Calculated properties

YGa4AlN6 [P3m1] by HSE → calculated smallest direct gap 3.045 eV
monoclinic In$_{3}$PAsSb [Cm] by HSE → calculated smallest direct gap 0.388 eV
wurtzite zinc selenide, +1% biaxial strain in the (11-20) plane by evGW0@r²SCAN → calculated smallest direct gap 2.696 eV; vs expt.: unstrained ZnSe (wurtzite, P63mc): band gap = 2.83 eV (300 K, direct)
BiInS3 [P21/m], +0.8% biaxial strain in the (010) plane by HSE → calculated smallest direct gap 2.385 eV; vs expt.: BiInS3 (Pnma): band gap = 1.3 eV (film, 500 nm, optical absorption)
tetragonal CuBS$_{2}$ [I$\bar{4}$2d] by HISS → calculated smallest direct gap 3.233 eV; vs expt.: optical gap = 3.61 eV (at an unstated temperature, by diffuse reflectance, on a powder)
orthorhombic strontium aluminate [Ama2] by DD-r²SCANH → calculated smallest direct gap 7.563 eV; vs expt.: SrAl2O4 (P21): band gap = 6.5 eV
orthorhombic ordered In₀.₂₅Ga₀.₂₅Al₀.₅N [Pmm2] by HSE → calculated smallest direct gap 2.983 eV
monoclinic CaSb$_{2}$S$_{3}$O [Cm], on the lattice of CaIn2S3O by DD-r²SCANH → calculated smallest direct gap 1.587 eV
SrBeSbH [P3m1], -3% uniaxial strain along [0001] by r²SCAN+rVV10 → calculated smallest direct gap 2.348 eV
orthorhombic MgHg$_{2}$Se$_{3}$ [Cmc2$_{1}$] by GW (G0W0@PBEsol) → calculated smallest direct gap 0.728 eV
SnGe3Si6 [I-4m2], -2% uniaxial strain along [110] by r²SCAN → calculated smallest direct gap 0.422 eV
orthorhombic Mg$_{3}$HgSe$_{4}$ [Cmmm], on the lattice of Mg3HgS4 by HSE → calculated smallest direct gap 0.421 eV
trigonal Mg$_{2}$STe [P3m1], at 1 GPa by GAM → calculated smallest direct gap 1.612 eV
cubic gallium tantalate [F$\bar{4}$3m] by HSE → calculated smallest direct gap 6.390 eV
Mg2Al2S2Se3 [P-3m1], -3% uniaxial strain along [1-100] by HSE06+D3 → calculated smallest direct gap 2.420 eV, energy relative to the unstrained cell 5.961 meV/atom, uniaxial stress, positive in tension -2.841 GPa
trigonal Hf$_{2}$S$_{3}$Se [P$\bar{3}$m1] by HSE06+D3(BJ) → calculated smallest direct gap 1.421 eV
orthorhombic Ga$_{2}$Al$_{3}$As$_{3}$Sb$_{2}$ [Imm2], +3% biaxial strain in the (001) plane by HSE → calculated smallest direct gap 1.191 eV, energy relative to the unstrained cell 14.24 meV/atom, mean in-plane stress, positive in tension 2.901 GPa
orthorhombic InAl$_{2}$Sb$_{3}$ [Pmn2$_{1}$] by PBEsol0 → calculated smallest direct gap 1.841 eV
cubic Cs$_{2}$KLuCl$_{6}$ [Fm$\bar{3}$m] by HSE → calculated smallest direct gap 6.474 eV
tetragonal MgCdGe$_{2}$P$_{4}$ [I$\bar{4}$] by GGA-PBEsol → calculated smallest direct gap 1.319 eV
trigonal GaAl$_{2}$P$_{2}$As [P3m1], at 2 GPa by PBE0-1/3 → calculated smallest direct gap 3.943 eV
Sr4Ti3O10 [I4/mmm], +1.6% biaxial strain in the (110) plane by r²SCAN → calculated smallest direct gap 2.513 eV
Fr2CdTe2 [Ibam] by HSE → calculated smallest direct gap 2.422 eV
triclinic ZnCd$_{2}$Al$_{2}$S$_{6}$ [P1] by optB86b-vdW → calculated smallest direct gap 2.191 eV